Simulation summary

PET-OMat-S (machine-learned potential) run on CoFe [Cmme] finished: volume per atom = 11.4 Å^3/atom [observed: CoFe (Pm-3m): volume = 11.66 Å³/atom (diffraction)]
EAM (force field) run on Cu2CoAl [P-3m1], +1.5% uniaxial strain along [0001] finished: volume per atom = 12.7 Å^3/atom
DFT-PBEsol run on Co2FeTl [Fm-3m] finished: volume per atom = 13.2 Å^3/atom
optB88-vdW run on Ag4SbAs [P4mm] finished: volume per atom = 20.5 Å^3/atom
MACE-MPA-0 (machine-learned potential) run on Nb2O5 [Pmm2] finished: volume per atom = 13.1 Å^3/atom [observed: Nb2O5 (C2/c): volume = 11.91 Å³/atom (diffraction)]
MACE-MPA-0 (machine-learned potential) run on Sr2ZnMoO6 [Fm-3m], +0.75% biaxial strain in the (110) plane finished: volume per atom = 13.1 Å^3/atom [observed: unstrained Sr2ZnMoO6 (I4/m): volume = 12.46 Å³/atom (diffraction)]
DFT (LDA) run on Fe2SSe [P-6m2], at 2 GPa finished: volume per atom = 12.2 Å^3/atom
DFT-r2SCAN run on InGaAsSb [Pmm2], +2.4% biaxial strain in the (001) plane finished: volume per atom = 29.4 Å^3/atom
DFT-PBEsol run on TiFe [Pm-3m], +3.6% biaxial strain in the (001) plane finished: volume per atom = 13.1 Å^3/atom [observed: unstrained TiFe (Pm-3m): volume = 13.18 Å³/atom (diffraction)]
DFT-PBE run on MgCdZn2O4 [Pm] finished: volume per atom = 13.4 Å^3/atom
DFT (LDA) run on CoAl [P63/mmc] (remark: doubtful) finished: volume per atom = 11.5 Å^3/atom
GFN1-xTB (tight binding) run on WMoSe4 [P-6m2] finished: volume per atom = 19.3 Å^3/atom
DFT-PBEsol run on SnGeSi2O8 [C2] finished: volume per atom = 15.4 Å^3/atom
DFT-PBEsol run on LiTiPt2 [Fm-3m] finished: volume per atom = 14.0 Å^3/atom
vdW-DF-C09 run on A-site-ordered perovskite calcium copper ruthenate (remark: doubtful) finished: volume per atom = 10.1 Å^3/atom [observed: volume = 10.25 Å³/atom (diffraction)]
rev-vdW-DF2 run on CuSnO2 [Pmm2] finished: volume per atom = 16.1 Å^3/atom
Buckingham (force field) run on titanium(IV) oxide(B), +2% uniaxial strain along [010] finished: volume per atom = 12.1 Å^3/atom [observed: unstrained TiO2 (P42/mnm): volume = 10.39 Å³/atom (300 K, diffraction)]
PET-MAD-S 1.6 (machine-learned potential) run on HfTa3Si2Ge2 [Pm] finished: volume per atom = 16.0 Å^3/atom
PET-OMat-S (machine-learned potential) run on Ni2Cu3Al3 [P4mm], at 15 GPa finished: volume per atom = 11.5 Å^3/atom
DFT-PBE run on ferroelectric lithium metaniobate finished: volume per atom = 10.9 Å^3/atom [observed: volume = 10.63 Å³/atom (293 K, diffraction)]
PET-OMat-S (machine-learned potential) run on Zn8Se7Te [R3m], +0.75% uniaxial strain along [0001] finished: volume per atom = 24.5 Å^3/atom
PBE+D3(BJ) run on ZrPt2Se6 [P-3m1], +1% uniaxial strain along [1-100] finished: volume per atom = 21.5 Å^3/atom
optB88-vdW run on InSb (indium monoantimonide) [Cmcm] finished: volume per atom = 30.3 Å^3/atom [observed: InSb (F-43m): volume = 33.98 Å³/atom (diffraction)]
SevenNet-0+D3(BJ) (machine-learned potential) run on InAlSb2 [R3m], -3% uniaxial strain along [0001] finished: volume per atom = 31.7 Å^3/atom
DFT-PBE run on GaN (gallium mononitride) finished: volume per atom = 11.7 Å^3/atom [observed: volume = 11.52 Å³/atom (diffraction)]
DFT-PBEsol run on Cu2CoSnS4 [I-42m] (remark: not the ground state) finished: volume per atom = 18.7 Å^3/atom [observed: volume = 19.63 Å³/atom (diffraction)]
PET-OMAD-S (machine-learned potential) run on rhombohedral trinickel disulphide, -0.8% uniaxial strain along [11-20] finished: volume per atom = 12.8 Å^3/atom [observed: unstrained Ni3S2 (R32): volume = 13.50 Å³/atom (diffraction)]
DFT-PBEsol run on CoAu2AgSn4 [P2/m], +0.5% uniaxial strain along [010] finished: volume per atom = 20.7 Å^3/atom
DFT-PBEsol run on FePtPdNi [Pmmm] finished: volume per atom = 13.1 Å^3/atom
GFN1-xTB (tight binding) run on InGaP2 [P3m1] finished: volume per atom = 24.1 Å^3/atom
DFT-PBEsol run on V2W3 [C2/m] finished: volume per atom = 14.6 Å^3/atom
DFT-r2SCAN run on WMo2N3 [P-6m2], +2% biaxial strain in the (11-20) plane finished: volume per atom = 10.3 Å^3/atom